{"formula": "(110) TiRuRhIn surface", "sg": "F-43m", "case": "4.4 Å thick film", "xc": "r²SCAN+SOC", "electron work function [eV]": 4.61}
{"formula": "FeNi2", "case": "(001) thin film, t ≈ 9 Å, outermost Fe atoms replaced with Pt", "xc": "DFT (PBEsol)", "electron work function [eV]": 5.25}
{"formula": "(101) Ti4RhPd surface", "sg": "P4/mmm", "case": "11.6 Å thick film", "xc": "BEEF-vdW", "electron work function [eV]": 3.45}
{"formula": "(10-11) Pd6AuIn8 surface", "sg": "R-3", "case": "12.5 Å thick film", "xc": "DFT (r2SCAN)", "electron work function [eV]": 4.36}
{"formula": "IrSi", "sg": "P21/c", "case": "(010) surface, 11.4 Å film", "xc": "DFT (PBEsol)", "electron work function [eV]": 4.78, "measured": "IrSi (Pnma): work function = 5.08 eV (photoemission in UHV)"}
{"formula": "(001) Nb2Sn surface", "sg": "I4/mmm", "case": "18.1 Å thick film", "xc": "DFT (PBEsol)", "electron work function [eV]": 3.83}
{"formula": "Sc4Pt2CuZn", "case": "(11-20) thin film, ~9 Å thick ({110} of the parent cubic lattice), outermost Cu replaced by Au", "xc": "WC", "electron work function [eV]": 3.15}
{"formula": "NbSe5", "sg": "Cmcm", "case": "two-dimensional structure, 3 monolayers", "xc": "HSE06+D3(BJ)", "remark": "doubtful", "electron work function [eV]": 4.34}
{"formula": "Hf6ZnSn2", "case": "(10-10) film, about 13 Å thick (on the ordered crystal's own axes)", "xc": "DFT (r2SCAN)", "electron work function [eV]": 4.10}
{"formula": "(110) TaRuAu surface", "sg": "I4mm", "case": "7.0 Å thick film", "xc": "HSEsol", "remark": "doubtful", "electron work function [eV]": 4.96}
{"formula": "RhAuIn4", "case": "(101) thin film, ~7 Å thick ({111} of the parent cubic lattice), outermost In replaced by Tl", "xc": "v2-sregTM", "electron work function [eV]": 4.00}
{"formula": "(10-10) Ti3Co2Au3 surface", "sg": "P-62m", "case": "5.9 Å thick film", "xc": "HSEsol", "electron work function [eV]": 4.15}
{"formula": "(11-20) Fe5Co surface", "sg": "P-3m1", "case": "4.0 Å thick film", "xc": "DFT (PBEsol)", "electron work function [eV]": 4.88}
{"formula": "(001) Sc2TaNbGe2 surface", "sg": "P-4m2", "case": "7.4 Å thick film", "xc": "DFT (r2SCAN)", "electron work function [eV]": 2.45}
{"formula": "Co2PtSi2", "case": "(100) film, about 13 Å thick (on the ordered crystal's own axes), with Ir for the outermost Co", "xc": "hybrid DFT (HSE06)", "electron work function [eV]": 4.84}
{"formula": "(101) PdNi4 surface", "sg": "I4/mmm", "case": "10.1 Å thick film", "xc": "DFT (r2SCAN)", "electron work function [eV]": 4.38}
{"formula": "Sr2IrO3", "case": "(100) thin film, ~7 Å thick, indexed on the ordered crystal's axes", "xc": "DFT (PBEsol)", "electron work function [eV]": 2.50}
{"formula": "(110) MoCo3Al2 surface", "sg": "P4/mmm", "case": "3.9 Å thick film", "xc": "DFT (PBEsol)", "electron work function [eV]": 4.65}
{"formula": "(100) Mg2InBi surface", "sg": "Pmmn", "case": "10.6 Å thick film", "xc": "r²SCAN+D4+SOC", "remark": "doubtful: the cells may differ in a second way, such as a distortion that only some of them made, so their differences needn't come from the stated change", "electron work function [eV]": 3.68}
{"formula": "(010) NbW2Mo3 surface", "sg": "Cmmm", "case": "4.7 Å thick film", "xc": "hybrid DFT (HSE06)", "electron work function [eV]": 3.69}
{"formula": "(110) CaAg2In surface", "sg": "Fm-3m", "case": "9.8 Å thick film", "xc": "r²SCAN+D3(BJ)-ATM", "remark": "doubtful", "electron work function [eV]": 3.21}
{"formula": "NbPd", "case": "(101) thin film, ~9 Å thick ({111} of the parent cubic lattice), outermost Nb replaced by Mn", "xc": "PBEsol+SOC", "electron work function [eV]": 4.31}
{"formula": "Hf2Pt2S3Se5", "case": "point defect Br_S (site 1 of 3) in a sheet, on 1 of 9 sublattice sites", "xc": "hybrid DFT (HSE06)", "remark": "doubtful", "electron work function [eV]": 4.86}
{"formula": "(001) Mg4YAg surface", "sg": "Pmma", "case": "15.3 Å thick film", "xc": "hybrid DFT (HSE06)", "electron work function [eV]": 3.32}
{"formula": "(100) BaMgAu2Zn surface", "sg": "I-4m2", "case": "4.3 Å thick film", "xc": "hybrid DFT (HSE06)", "remark": "doubtful", "electron work function [eV]": 2.79}
{"formula": "dinickel boride (Ni2B)", "sg": "Pnma", "case": "(010) surface plane, 9.6 Å thick film", "xc": "EV93", "electron work function [eV]": 4.24}
{"formula": "(110) Sr2In3Bi2 surface", "sg": "C2/m", "case": "14.2 Å thick film", "xc": "DFT (PBEsol)", "electron work function [eV]": 3.24}
{"formula": "(100) PtPd6Au2 surface", "sg": "C2/m", "case": "8.3 Å thick film", "xc": "DFT (PBEsol)", "electron work function [eV]": 5.13}
{"formula": "trivanadium tetrasulfide (V3S4)", "sg": "C2/m", "case": "(110) surface plane, 9.2 Å thick film", "xc": "DFT (r2SCAN)", "remark": "not the ground state; doubtful", "electron work function [eV]": 4.96}
{"formula": "WN", "sg": "Pm-3m", "case": "(110) surface, 9.6 Å film", "xc": "DFT (r2SCAN)", "electron work function [eV]": 3.59, "measured": "WN (phase not stated): work function = 5 eV"}
{"formula": "Ti2MoGe2Si4", "case": "(001) thin film, ~13 Å thick, indexed on the ordered crystal's axes, outermost Si replaced by Pt", "xc": "HSEsol", "electron work function [eV]": 4.85}
{"formula": "Sr2MgZn", "case": "(110) thin film, thickness t ≈ 8 Å", "xc": "hybrid DFT (HSE06)", "electron work function [eV]": 2.86}